crystal & space group & system & method & remark & result & observed \\
\hline
intermetallic Ba5SrLa2Sn8 & I4/mmm & - & HSE06 & - & average volume per atom 35.8 Å³ per atom & - \\
Ag2ZnSiS4 & Pc & - & r2SCANh & - & calculated min. direct gap 3.014 eV & band gap = 3.28 eV (monoclinic, direct) \\
intermetallic MnPd3 & P63/mmc & - & r2SCAN & - & elastic modulus C33 254.6 GPa; elastic modulus C44 37.70 GPa; maximum spin magnetic moment on a single atom 4.292 μ_B; VRH Poisson's ratio 0.370; longitudinal wave velocity of the polycrystalline aggregate 4.617 km/s; aggregate shear-wave velocity VS 2.099 km/s & MnPd3 (tetragonal, I4/mmm): ordered moment = 4.1 μB (for Mn, 77 K) \\
HfTiGe2O8 & Imm2 & -0.75% biaxial strain in the (001) plane & BEEF-vdW & - & E_strain 1.431 meV/atom; mean biaxial stress (tension positive) -2.472 GPa & - \\
hafnium nitride & P63/mmc & starting from the P63/mmc structure & HSE06 & - & average volume per atom 11.6 Å³ per atom & HfN (Fm-3m): volume = 11.53 Å³/atom (diffraction) \\
vanadium carbide V3C & Pnma & - & r2SCAN & - & E_form -0.41 eV atom⁻¹ & - \\
MoSeTe & - & isolated sheet & LDA & doubtful & IP 5.06 eV & - \\
indium chromium oxide In2CrO6 & I-42m & with the lattice vectors of In2MoO6 & HSE06 & - & calculated band-gap energy 2.70 eV & - \\